MACE-MPA-0 (machine-learned potential) gives MnGeCl6 (R3) (remark: doubtful: it includes the strain energy of another functional's geometry) an E_f of -1.00 eV atom⁻¹.
PET-OMat-S (machine-learned potential) gives TiErC4 (Pmmm, No. 47) a mean atomic volume of 9.4 Å³/atom.
GGA-PBE predicts that an ultrathin sheet of WSeTe has a conduction band minimum below the vacuum level of 3.37 eV.
PET-MAD-S 1.6 (machine-learned potential) predicts that Ta2InLiN4 (I-4m2, No. 119) has an E_f of -0.79 eV atom⁻¹.
vdW-DF-C09 gives ReV2WS8 (P-6m2, No. 187) a magnetization M of 0.05 μB/atom.
EAM (force field) gives PdCo2Fe (P4/mmm, No. 123) a frequency of the lowest Γ-point optical mode (negative values denote imaginary frequencies) of 157.5 1/cm.
SevenNet-0 (machine-learned potential) predicts that Pt3Co3Fe2 (P-4m2, No. 115) has an E_f of -0.12 eV atom⁻¹.
GGA-PBE gives Co4Mn3Lu2 (R-3m, No. 166) a mean atomic volume of 14.0 Å³/atom.
Stillinger-Weber (force field) predicts that HgZnSe2 (P3m1) has a mean atomic volume of 25.3 Å³/atom.
GGA-PBEsol gives GeO2 (I41/amd) a mean atomic volume of 10.5 Å³/atom. Experimentally, GeO2 (P42/mnm) has a volume of 9.26 Å³/atom (diffraction).
MACE-MPA-0 (machine-learned potential) predicts that BaPbZr2O6 (Pmm2) (-0.8% uniaxial strain along [001]) has an energy relative to the unstrained structure of 0.500 meV/atom and a stress along the uniaxial loading direction (positive for tension) of -1.354 GPa.
DFT-LDA predicts that AlScN2 (R-3m, No. 166) ((0001) biaxial strain, ε = -1%) has an orientationally averaged effective hole mass (harmonic average) of 0.446 m_e, an energy relative to the unstrained structure of 3.751 meV/atom and a mean in-plane stress σ∥ (positive = tensile) of -6.150 GPa.
GGA-PBEsol predicts that otavite (CdCO3) (R-3c, No. 167) ((0001) biaxial strain, ε = +4.5%) has an orientationally averaged effective hole mass (harmonic average) of 1.683 m_e, an energy relative to the unstrained structure of 23.27 meV/atom and a mean in-plane stress σ∥ (positive = tensile) of 7.375 GPa.
PW91 predicts that NbHf2TiSi8 (Pmm2, No. 25) has a DOS near EF (about ±0.4 eV) of 0.356 states/eV per atom.
HSEsol predicts that VWS3Te (P3m1, No. 156) has a magnetization M of 0.17 μB/atom.
GGA-PBE gives GeSiO4 (Pmma, No. 51) (remark: doubtful) an orientationally averaged effective hole mass (harmonic average) of 2.043 m_e.